PdSb2 in Pnnm, -2.4% uniaxial strain along [010] by PBEsol → volume 23.2 Å³ per atom [experimental value: unstrained PdSb2 (Pa-3): volume 22.45 Å³/atom (diffraction)]
MgAl2O4 spinel in Fd-3m, +1% uniaxial strain along [110] by LDA → volume 9.3 Å³ per atom [experimental value: unstrained MgAl2O4 (Fd-3m): volume 9.87 Å³/atom (diffraction)]
antiperovskite Sc3BIn by PET-OMAD-S (machine-learned potential) → volume 19.9 Å³ per atom [experimental value: volume 18.96 Å³/atom (diffraction)]
LaMnAsO6 in P312 by HSE06 → volume 12.1 Å³ per atom
Ta2AgCu5 in P4/mmm by PBEsol → volume 13.5 Å³ per atom
In5GaAs2Sb4 in P3m1 by PBEsol → volume 31.5 Å³ per atom
ScW2Al4 in I4/mmm by MS1 → volume 16.5 Å³ per atom
Ag4Cl3Br in I-42m by r2SCAN → volume 27.7 Å³ per atom
PdNi2InSb in P3m1 by mBEEF → volume 16.1 Å³ per atom
TaCo2Ni in P4/mmm by r2SCAN+rVV10 → volume 11.7 Å³ per atom
Sc2Al2BiSb in I4mm by r2SCAN → volume 22.4 Å³ per atom
ZrTiWSi6 in P2 by AM05 → volume 14.3 Å³ per atom
MgCdHg4Te6 in P3m1, +1.5% biaxial strain in the (0001) plane by HSE06 → volume 35.8 Å³ per atom
In6P5Sb in C222 by r2SCAN → volume 27.2 Å³ per atom
AgIn3As2Te2 in P-4m2 by PBEsol → volume 30.5 Å³ per atom
CdHfN2 in R-3m by LDA → volume 12.2 Å³ per atom